Simulation summary

compound	symmetry	system	functional	calculated minimum direct band gap [eV]	experiment
Mg2 O3 Zn1	Immm, no. 71	(001) facet, slab thickness = 18.2 Å	hybrid DFT (HSE06)	2.915	-
wurtzite MgO	-	(10-10) facet, slab thickness = 8.6 Å	HSE03	4.220	bulk MgO (rock-salt, Fm-3m): band gap = 7.8 eV (approximate)
cotunnite-type ZrO<sub>2</sub>	-	-	PBE0@PBE	5.434	ZrO2 (monoclinic, P21/c): smallest direct gap = 5.3 eV (electron energy loss spectroscopy)
rocksalt SrO	Fm-3m, no. 225	(001) facet, slab thickness = 10.4 Å	DFT-PBE	2.368	bulk SrO (NaCl type, Fm-3m): smallest direct gap = 5.79 eV (single crystal, 2 K, direct gap at X point)
Ga1 In2 P3	P3m1, no. 156	(11-20) facet, slab thickness = 8.1 Å	DFT (LDA)	1.368	-
3R-MoS<sub>2</sub>	-	2D sheet, number of layers: 3	non-SCC DFTB+LJ (tight binding)	2.101	-
wurtzite AlAs	P6<sub>3</sub>mc, no. 186	(11-20) facet, slab thickness = 4.0 Å	WC	2.143	bulk AlAs (zincblende, F-43m): smallest direct gap = 3.03 eV (300 K, excitonic gap, high impurity content, photoluminescence)
zircon-type YAsO4	I41/amd	-	HSE06@PBE	6.013	-